CoIr2Zn (space group R3m, No. 160) was studied in r2SCAN, where its electronic DOS at the Fermi energy equals 0.64 per eV per atom.
V6MnGe (space group Pm-3, No. 200) was studied in r2SCAN, where its smallest vanadium–vanadium separation d_min equals 2.30 Å, its minimum vanadium–manganese bond distance d_min equals 2.62 Å and its minimum vanadium–germanium bond distance d_min equals 2.65 Å.
Ba5SrMg6 (space group Immm, No. 71) was studied in r2SCAN, where its electric field gradient (EFG) V_zz at strontium nuclei equals 0.68 ×10²¹ V/m², its η of the EFG at Sr equals 0.44, its Sr quadrupolar coupling constant C_Q (absolute value) equals 5.04 MHz and its highest nuclear quadrupole resonance frequency of strontium equals 0.826 MHz.
Within r2SCAN, CaMgGa4 (space group P-6m2, No. 187) (remark: metallic, and in good metals electrons carry most of the heat) is found to have a bulk/shear modulus ratio of 1.67, a P-wave velocity V_P of 4.64 km/s, a transverse sound velocity of 2.68 km/s, a Debye velocity of 2.98 km/s, a T_D of 329 K and a minimum lattice thermal conductivity κ_min of 0.77 W/mK.
Ba2MgIn2Bi4 (space group C2/m, No. 12) was studied in r²SCAN+rVV10, where its barycentre of the filled part of the Bi 6s band referenced to the Fermi energy equals -11.09 eV, its number of 6p electrons per bismuth atom in filled states equals 4.0 and its barycentre of the filled part of the Bi 6p band referenced to the Fermi energy equals -2.57 eV.
Within r2SCAN, Ti4InC2Bi (space group P-6m2, No. 187) is found to have a C_abs/V of a small sphere in water (400–700 nm) of 15 μm²/μm³ and a C_abs/V of a small sphere in water (700–1350 nm) of 5.1 μm²/μm³.
Within r²SCAN+rVV10, C15H13FO3S (space group P-1, No. 2) is found to have a VB1–VB2 splitting of 0.01 eV.
Within r²SCAN+rVV10, La3TeI7 (space group P3m1, No. 156) is found to have a number of 5d electrons per lanthanum atom in filled states of 1.8, a number of 4f electrons per lanthanum atom in filled states of 0.2, a lanthanum 4f band centre (filled states only, valence band top at zero) of -0.82 eV, a number of 5s electrons per tellurium atom in filled states of 1.8, a tellurium 5s band centre (filled states only, valence band top at zero) of -8.96 eV and a number of 5p electrons per tellurium atom in filled states of 4.5.
NdMgNi4H4 (space group Pmn21) was studied in r2SCAN, where its bulk elastic modulus equals 119 GPa.
anatase hafnium(IV) oxide was studied in r2SCAN, where its energy above the hull (EAH) equals 33 meV/atom, its E_coh equals 7.78 eV/atom, its ρ equals 8.32 g/cm^3 and its ΔH_f (incl. SOC) equals -3.764 eV/atom. When HfO2 (P21/c) is measured, the formation enthalpy is -1145 kJ/mol (298 K, Barin thermochemical tables). When HfO2 (phase not stated) is measured, the cohesive energy is 7.815 eV per atom (heats of formation) and the density is 10.2 g/cm³.
Within r2SCAN, wurtz-stannite CZSiS is found to have an electron effective mass along the a axis of 0.21 m₀, an electron effective mass along c of 0.30 m₀ and an electron effective mass along the b axis of 0.36 m₀.
Within r²SCAN+rVV10, Na2TlRuCl8 (space group P2/m, No. 10) is found to have a Ru spin moment magnitude (with SOC) of 0.72 μ_B.
C15H22N2 (space group P21) was studied in r²SCAN+rVV10, where its DOS effective mass m_d* of the conduction band equals 8.9 m₀, its effective DOS N_c (T = 300 K) equals 6.6e+20 cm⁻³, its energy offset of the second conduction band from the first equals 0.00 eV, its effective hole mass equals 15 m₀, its DOS effective mass m*_DOS (holes) equals 7.8 m₀ and its N_v at room temperature equals 5.5e+20 cm⁻³.
Mg3PtIn (space group Pmmn, No. 59) was studied in r2SCAN, where its average net Bader charge per Mg atom equals 1.51 e, its average net Bader charge per Pt atom equals -3.18 e and its average net Bader charge per In atom equals -1.35 e.
Within r2SCAN, Nb12Zn3Sn (space group Pmmm, No. 47) is found to have an ω_p of 3.09 eV, an RMS Fermi velocity of 2.50 ×10⁵ m/s, an interconnect figure of merit ρλ of 14.2 ×10⁻¹⁶ Ω m², a min. plasma freq. of 2.73 eV, a largest principal value of ω_p of 3.26 eV and a ρλ product along the best axis of 13.4 ×10⁻¹⁶ Ω m².
Cs3La2BiSe6 (space group C2/m, No. 12) was studied in r²SCAN+rVV10, where its bismuth 6s band centre (filled states only, valence band top at zero) equals -9.61 eV, its number of 6p electrons per bismuth atom in filled states equals 2.2, its number of 4p electrons per selenium atom in filled states equals 4.9 and its selenium 4p band centre (filled states only, valence band top at zero) equals -1.06 eV.
Within r²SCAN+U, Ba7Fe(BO3)6 (space group R-3, No. 148) is found to have an electronic DOS at the Fermi energy of 0.38 per eV per atom.
Li3CrCl6 (space group R-3) was studied in r²SCAN+U, where its energy above the hull (EAH) equals 43 meV/atom and its ρ equals 2.34 g/cm^3.
Within r2SCAN, K2Mg3SiP4 (space group C222, No. 21) is found to have a VB1–VB2 splitting of 0.21 eV.
CrAm6Si2S14 (space group P3, No. 143) was studied in r2SCAN, where its magnetization M equals 1.5 μB per atom.
SrNi2P2 (space group I4/mmm, No. 139) was studied in r2SCAN, where its ω_p equals 4.88 eV, its RMS Fermi velocity equals 5.10 ×10⁵ m/s, its interconnect figure of merit ρλ equals 10.8 ×10⁻¹⁶ Ω m², its min. plasma freq. equals 3.05 eV, its largest principal value of ω_p equals 5.58 eV and its ρλ product along the best axis equals 8.33 ×10⁻¹⁶ Ω m².
Within r2SCAN, Ba3Pt2Au (space group Cmmm) is found to have a lightness (L*) of 73, an a* of -1, a CIELAB b* of 0.00 and a C* value in CIELAB color space of 1.
Within r2SCAN, YPaN2Se (space group I4mm, No. 107) is found to have a N quadrupolar coupling constant C_Q (absolute value) of 0.610 MHz, a highest nuclear quadrupole resonance frequency of nitrogen of 0.551 MHz, an electric field gradient (EFG) V_zz at selenium nuclei of -3.28 ×10²¹ V/m² and a η of the EFG at Se of 0.00.
Cu2NiO2 (space group C2/c) was studied in r2SCAN, where its average Bader volume of Cu equals 13.8 Å3, its average Bader volume of Ni equals 11.9 Å3 and its average Bader volume of O equals 11.2 Å3.
Within r2SCAN, Pt2ZnGa2 (space group P-3m1, No. 164) is found to have a calculated energy band gap of 0.0 eV.
Ga2SnSe4 (space group Cccm, No. 66) was studied in r²SCAN+rVV10, where its electric field gradient (EFG) V_zz at gallium nuclei equals -2.13 ×10²¹ V/m², its η of the EFG at Ga equals 0.62, its Ga quadrupolar coupling constant C_Q (absolute value) equals 8.82 MHz, its highest nuclear quadrupole resonance frequency of gallium equals 4.68 MHz, its electric field gradient (EFG) V_zz at tin nuclei equals 3.19 ×10²¹ V/m² and its η of the EFG at Sn equals 0.90.
Ba3BiSb2O9 (space group P-3m1, No. 164) was studied in r2SCAN, where its bare conduction-electron plasma energy E_p equals 2.10 eV, its unscreened plasma energy (minimum over polarisation directions) equals 1.44 eV, its lowest bulk plasmon energy equals 0.89 eV, its interband absorption edge equals 1.05 eV, its transparency window width above the plasmon energy equals 0.16 eV and its solar absorptance at zero transmittance equals 79 %.
CeAg3Br8 (space group R-3m) was studied in r²SCAN+rVV10, where its number of 4d electrons per silver atom in filled states equals 9.8, its barycentre of the filled part of the Ag 4d band referenced to the Fermi energy equals -2.77 eV, its number of 5d electrons per cerium atom in filled states equals 2.0, its number of 4f electrons per cerium atom in filled states equals 1.0, its barycentre of the filled part of the Ce 4f band referenced to the Fermi energy equals -1.46 eV and its number of 4p electrons per bromine atom in filled states equals 5.3.
Zr3Cu4Ga2 (space group C2/m) was studied in r2SCAN, where its electric field gradient (EFG) V_zz at gallium nuclei equals 6.80 ×10²¹ V/m², its η of the EFG at Ga equals 0.09, its Ga quadrupolar coupling constant C_Q (absolute value) equals 28.1 MHz and its highest nuclear quadrupole resonance frequency of gallium equals 14.1 MHz.
Within r²SCAN+rVV10, RbSbCl2F2 (space group P2/c, No. 13) is found to have a CBM effective mass of 1.20 m₀.
Within r2SCAN, Ca2Pd3AuAs4 (space group P-4m2) is found to have a number of 4p electrons per arsenic atom in filled states of 3.9 and a barycentre of the filled part of the As 4p band referenced to the Fermi energy of -3.77 eV.
Within r2SCAN, La2Pt5Ga3 (space group Ibam, No. 72) is found to have a real permittivity ε′ at 633 nm of -4.3 and an imaginary relative permittivity (2nk) at 633 nm of 14.